DFT results

| Formula | Space group | Case | Method | Remark | Result | experiment |
|---|---|---|---|---|---|---|
| tetragonal Co$_{2}$NiAg | P4/mmm | Zn incorporated on the Ni sublattice, 1 in every 8 substituted | DFT-r2SCAN | - | a-axis length 3.602 Å; cell parameter along the c axis 3.883 Å; average nearest-neighbor distance at the 12-coordinate dopant site 2.639 Å; ΔV$_{atom}$/V$_{atom}$ 0.700 % | - |
| hexagonal CsKS$_{2}$ | P$\bar{6}$2m | - | DFT-r2SCAN | doubtful | orientationally averaged effective hole mass (harmonic average) 2.929 m0 | - |
| rhombohedral SnSSe | R3m | neutral S vacancy (site 2 of 2), 24-atom supercell | DFT-HSE06 | - | calculated widest band gap in the vicinity of the Fermi level 1.112 eV; calculated energy gap between occupied and unoccupied states 1.112 eV | SnSSe (alloy, P-3m1): band gap 1.59 eV (nanostructure, diffuse reflectance) |
| trigonal CsYMnBr$_{6}$ | P312 | (11$\bar{2}$0) surface, 7.0 Å slab | DFT-PBEsol | - | max. atomic spin moment m$_{s}$ 4.294 Bohr magnetons | - |
| tetragonal Mg$_{8}$In$_{6}$AlCd | I4/mmm | - | rMGGAC | - | calculated electronic band gap 0.0 eV | - |
| monoclinic TiIrAu | C2/m | (100) surface, 13.1 Å slab | DFT-PBEsol | - | work function φ 4.9 eV | - |
| tetragonal VWFe$_{2}$ | P4/mmm | - | DFT-r2SCAN | doubtful: it includes the strain energy of another functional's geometry | ΔH$_{f}$ 0.2 eV atom⁻¹ | - |
| Ta$_{2}$WB$_{2}$ | - | (100)-oriented slab, thickness ≈ 12 Å, indices referred to the ordered cell, Ti substituted for the outermost Ta | DFT-HSE06 | - | D(E) averaged from about 0.2 eV below to about 0.2 eV above E$_{F}$ 0.356 states/eV per atom | - |
| Mg2Pb3S3Se2 | R-3m | (11-20) surface, 6.0 Å film | DFT-HSE06 | - | avg. NN distance r$_{NN}$ 2.590 Å; vertical distance between the film's topmost and bottommost nuclei 4.198 Å; smallest interatomic separation 2.388 Å | - |
| monoclinic Pd$_{2}$NiTe$_{6}$ | C2/m | (010) surface, 6.0 Å slab | DFT-PBEsol | - | D(E) averaged from about 0.2 eV below to about 0.2 eV above E$_{F}$ 0.471 states/eV per atom | - |
| tetragonal LaRhGe | I4$_{1}$md | (100) surface, 8.7 Å slab | DFT-r2SCAN | - | avg. NN distance r$_{NN}$ 2.581 Å; vertical distance between the film's topmost and bottommost nuclei 6.885 Å; smallest interatomic separation 2.348 Å | - |
| V7Al | R-3m | - | HISS | - | D(E) averaged from about 0.4 eV below to about 0.4 eV above E$_{F}$ 0.763 states/eV per atom | - |